Calculated properties

In the lab, CaSO4 (Cmcm) shows a thermal conductivity of 5.23 W/(m K) (polycrystal, 98.9% dense, 302 K, steady-state measurement on a machined disk). CaSO₄ (space group I4₁/amd, no. 141) (temperature: 300) was studied in r2SCAN, where its lattice thermal conductivity κL in the c direction at 300 K from the phonon BTE with the r2SCAN functional equals 9.97 W/m·K.
ZrMgN₂ (space group P3m1, no. 156) (temperature: 300) was studied in r2SCAN, where its lattice thermal conductivity κL in the c direction at 300 K from the phonon BTE with the r2SCAN functional equals 17.22 W/m·K.
HgLa₂O₄ (space group P3̄m1, no. 164) (temperature: 300) was studied in r2SCAN, where its lattice thermal conductivity κL in the c direction at 300 K from the phonon BTE with the r2SCAN functional equals 5.44 W/m·K.
CuAu-ordered AlGaN₂ (space group P4̄m2, no. 115) (temperature: 300, grain: 20) was studied in r2SCAN, where its lattice thermal conductivity κL in the c direction at 300 K from the phonon BTE with the r2SCAN functional equals 118.59 W/m·K.
WSrSiN₄ (space group P6₃, no. 173) (temperature: 300) was studied in r2SCAN, where its lattice thermal conductivity κL in the c direction at 300 K from the phonon BTE with the r2SCAN functional equals 1.97 W/m·K.
Within r2SCAN+rVV10, NaAgIn2Se4 (space group R-3m) (temperature: 300) is found to have a lattice thermal conductivity κL in the c direction at 300 K from the phonon BTE with the r2SCAN functional of 0.64 W/m·K.
ZnSi₇P₂ (space group P4̄m2, no. 115) (temperature: 300, grain: 20) was studied in r2SCAN, where its lattice thermal conductivity κL in the c direction at 300 K from the phonon BTE with the r2SCAN functional equals 19.97 W/m·K.
calcite-type GaBO₃ (space group R3̄c, no. 167) (temperature: 300) was studied in r2SCAN, where its lattice thermal conductivity κL in the c direction at 300 K from the phonon BTE with the r2SCAN functional equals 17.53 W/m·K.
RhTiSbO6 (space group P42nm) (temperature: 300) was studied in r2SCAN, where its lattice thermal conductivity κL in the c direction at 300 K from the phonon BTE with the r2SCAN functional equals 21.48 W/m·K.
Experiment gives Zn2SrSb2 (P-3m1) a thermal conductivity of 1.94 W/(m K) (295 K, less the electrons' part). Within r2SCAN+rVV10, Zn₂SrSb₂ (space group Pnma, no. 62) (temperature: 300) is found to have a lattice thermal conductivity κL in the c direction at 300 K from the phonon BTE with the r2SCAN functional of 0.76 W/m·K.
TaBO₄ (space group I4₁/amd, no. 141) (temperature: 300) was studied in r2SCAN, where its lattice thermal conductivity κL in the c direction at 300 K from the phonon BTE with the r2SCAN functional equals 51.99 W/m·K and its κ_lat/α_linear (r2SCAN, 300 K) equals 15.04 MW/m.
Bi₂SnMg₄Ca (space group R3̄m, no. 166) (temperature: 300) was studied in r2SCAN, where its lattice thermal conductivity κL in the c direction at 300 K from the phonon BTE with the r2SCAN functional equals 4.04 W/m·K.
AlLi₂BS₄ (space group I4̄, no. 82) (temperature: 300) was studied in r2SCAN, where its lattice thermal conductivity κL in the c direction at 300 K from the phonon BTE with the r2SCAN functional equals 16.58 W/m·K.
SnGe₂Te₃ (space group P3m1, no. 156) (temperature: 300) was studied in r2SCAN+rVV10, where its lattice thermal conductivity κL in the c direction at 300 K from the phonon BTE with the r2SCAN functional equals 1.29 W/m·K.
ZnCdAs₄ (space group F222, no. 22) (temperature: 300) was studied in r2SCAN+rVV10, where its lattice thermal conductivity κL in the c direction at 300 K from the phonon BTE with the r2SCAN functional equals 4.85 W/m·K.
Within r2SCAN+rVV10, PtRh₃Y₃LaSbTe₃ (space group R3m, no. 160) (temperature: 300) is found to have a lattice thermal conductivity κL in the c direction at 300 K from the phonon BTE with the r2SCAN functional of 1.89 W/m·K.